DFT results

[MACE-MPA-0 (machine-learned potential)] AuGa₃Pd₄Sr₂ [P4̄m2], neutral missing palladium atom (site 1 of 3), 30-site supercell, all Δμ = 0 relative to the elemental phases: formation energy = 1.3 eV
[WC] ordered LaP₀.₅As₀.₅ [P4/mmm], (110) slab, 6.0 Å thick layer: vacuum work function = 3.4 eV
[HSE06] Fe4Ni5, (100) film, about 11 Å thick ({110} on the underlying cubic axes), with Ru for the outermost Fe (remark: doubtful: the cells may be in different spin or electronic states, so their differences needn't come from the stated change): vacuum work function = 4.3 eV
[PBEsol] YRhSb [F-43m], Lu substituting for Y, 1 in 8: energy of substitution = 0.1 eV
[PBEsol] Fe₅Pt [R3̄m] (remark: not the ground state): net spin moment = 2.3 μB/atom
[DD-r²SCANH] ordered GaP₀.₆As₀.₄ [Imm2]: computed widest gap in the density of states around EF = 2.188 eV, computed energy gap between occupied and unoccupied states = 2.188 eV; vs experiment: GaP0.6As0.4 (alloy, F-43m): band gap 2.1 eV (300 K)
[G0W0+BSE] Bi2Se2Te [R3m], sheet, 1 layer: lowest direct exciton binding energy = 0.270 eV, first bright exciton energy EX = 1.492 eV
[HSE06] Ru3CoAl4 [P4/mmm], Ga substituting for Co, 1 in 4: energy of substitution = -0.3 eV
[r²SCAN] TiHfCN [Pmm2], neutral Hf-on-Ti antisite (next to 4 C and 2 N), 32-atom cell, from the pure elements: formation energy = -0.2 eV
[HSE06] MnPt2Al [P4/mmm], (110) surface, 16.1 Å film (remark: not the ground state): net spin moment = 1.1 μB/atom
[HSE12s] As₃GeLa₂Pd₄ [P4̄m2], neutral interstitial arsenic, 30-atom supercell: D(E) averaged from about 0.4 eV below to about 0.4 eV above EF = 0.325 states/eV per atom
[PBEsol] CaO₆PbSrZr [R3]: ε(0) = 22
[r²SCAN] RuSbAs [P21/c], (010) surface, 16.1 Å film: γ_surf = 1.3 J/m²
[HLE16] AlInN₆Sc₄ [Pmm2], tin at the indium position, site fraction 1/4: computed widest gap in the density of states around EF = 0.989 eV, computed energy gap between occupied and unoccupied states = 0.000 eV
[HSE06] CGeSi₈ [R3m], (112̄0) slab, 3.7 Å thick layer: computed minimum vertical band gap = 1.126 eV
[HSE06] Ag₉Cu [P4/m], (101) slab, 10.1 Å thick layer: computed bandgap = 0.0 eV
[HSE06+D3(BJ)] HfSe₂TaTe₂ [P2/m], isolated sheet, 1-layer: computed bandgap = 0.0 eV
[MS-B86bl] AuPt₃ [Pmmm], neutral missing platinum atom (next to 4 Au and 8 Pt), Pt-rich limit, 32-atom supercell (remark: doubtful: it includes the strain energy of another functional's geometry): formation energy = 1.0 eV
[HSE06] BaInRh₂, slab model of the (101̄0) surface, ≈12-Å-thick layer, indices in the ordered crystal's lattice basis: D(E) averaged from about 0.2 eV below to about 0.2 eV above EF = 0.249 states/eV per atom
[r²SCAN] In₃IrRh₂ [Cmmm], (010) slab, 6.6 Å thick layer: mean distance to the closest neighbouring atom = 2.738 angstrom, z_max − z_min of the slab's atomic positions = 4.766 angstrom, shortest interatomic distance = 2.681 angstrom
[PET-OMAD-S (machine-learned potential)] C₂Mo₃N₂Ta [P6̄m2] (remark: without LO-TO splitting): highest phonon wavenumber at q = 0 (without LO–TO splitting) = 702 cm-1
[GW (G0W0 from r²SCAN)] ZrSn3S4Se4 [C2/m], Te substituting for S (next to 2 Sn and 1 Zr), 1 in 8: computed widest gap in the density of states around EF = 0.558 eV, computed energy gap between occupied and unoccupied states = 0.558 eV
[optB88-vdW] O₈Sb₂SrZn₂ [P3̄] (remark: doubtful: it includes the strain energy of another functional's geometry): formation energy from the elements = -1.6 eV/atom
[HSE06] K3RbLi4Te4 [I4mm]: Debye temperature from elastic constants = 201.0 K